As measured, BiFeO3 (perovskite) has a saturation moment per atom of 0.01 μB (in a saturating field, 5 K, weak ferromagnetism of canted antiferromagnet, epitaxial film, SQUID magnetometry). Within PBE, rhombohedral bismuth ferrite ((0001)-plane biaxial strain: +2.4%) is found to have a magnetization M of 0.00 Bohr magnetons per atom. When unstrained SrTiO3 (Pm-3m) is measured, the volume is 11.85 Å³/atom (diffraction). Within rigid-ion Morse (force field), cubic SrTiO3 (Pm-3m) (+1% biaxial strain in the (001) plane) is found to have a mean atomic volume of 12.2 Å3/atom. InScZnO4 (R3m) (-1% biaxial strain in the (0001) plane) was studied in LDA, where its hole effective mass mh* harmonically averaged over directions equals 1.671 m_e, its elastic strain energy equals 2.952 meV/atom and its ⟨σ∥⟩ (tension positive) equals -3.663 GPa. TaNbCo4 (P-3m1) (+2% biaxial strain in the (0001) plane, other dimensions held) was studied in PBE (remark: doubtful), where its elastic strain energy equals 14.02 meV/atom. orthorhombic titanium orthosilicate (TiSiO4) (Cmmm) was studied in rigid-ion Morse (force field), where its bulk elastic modulus equals 268 GPa. Measurements on unstrained CuTlSe2 (I-42d) find a volume of 24.81 Å³/atom (diffraction). Within PET-OMAD-S (machine-learned potential), chalcopyrite CuTlSe2 ((110)-plane biaxial strain: -0.75%) is found to have a mean atomic volume of 24.9 Å3/atom. cubic Sr2PbZrO6 (Fm-3m) (under an applied pressure of 5 GPa) was studied in SevenNet-0 (machine-learned potential), where its lowest q = 0 optical phonon frequency ν_opt (minus sign if imaginary) equals -194.1 cm⁻¹. hexagonal CrSbI (P-6m2) was studied in optB88-vdW, where its average DOS within approximately ±0.2 eV of the Fermi level equals 0.761 states/eV per atom, its degree of spin polarisation around EF equals 76.55 % and its highest spin moment of any atom equals 3.875 μ_B.